Calculated properties

* C48H20Cl4 (#2), pressure: 2 GPa: rVV10 computed smallest direct gap 1.994 eV
* Ti2RuNiBi2 (#122): r2SCAN computed band gap 0.42 eV
* TaRuCoCu (Pmmm): r2SCAN+SOC density of states within about 0.2 eV of the Fermi level 0.430 states/eV per atom, largest spin moment on one atom 1.092 μB, largest orbital moment on one atom, in size 0.058 μB
* AlNi7 (P2/m): PBEsol net moment 0.32 μB/atom
* paramelaconite (Cu4O3), -0.75% uniaxial deformation along [100]: PBEsol net moment 0.13 μB/atom
* Sb2STe2 (#12): MACE-MPA-0 (machine-learned potential) (remark: doubtful: it includes the strain energy of another functional's geometry) energy of formation 0.00 eV/atom
* Ag3CuS2 (I41/a), +1.6% biaxial strain in the (001) plane: r2SCAN onset of strong absorption (10 per μm) 2.112 eV, reflectance at 589 nm 33.88 %, refractive index at 589 nm 3.726, refractive index at 193 nm 1.688, extinction coefficient at 193 nm 1.684
* Mg2MoInO6 (#146): r2SCAN largest spin moment on one atom 0.853 μB
* 36H-SiC (P3m1), -2.25% biaxial strain in the (0001) plane: CHGNet 0.3.0 (machine-learned potential) energy relative to the unstrained cell 11.78 meV/atom, mean in-plane stress, positive in tension -8.707 GPa
* WPt2S4Se2 (P3m1): r2SCAN+rVV10 density of states within about 0.2 eV of the Fermi level 0.120 states/eV per atom
* TiAl2 (P6422): MACE-MPA-0 (machine-learned potential) volume 16.7 Å³/atom; vs observed: TiAl2 (Cmmm): volume = 16.09 Å³/atom (diffraction)
* Ti2I5Br (Amm2), +3% biaxial strain in the (001) plane: PBEsol+DMFT largest lasting moment of a d shell in the paramagnet 0.755 μB, largest instantaneous moment of a d shell 1.552 μB, mass enhancement of the quasiparticles 1.957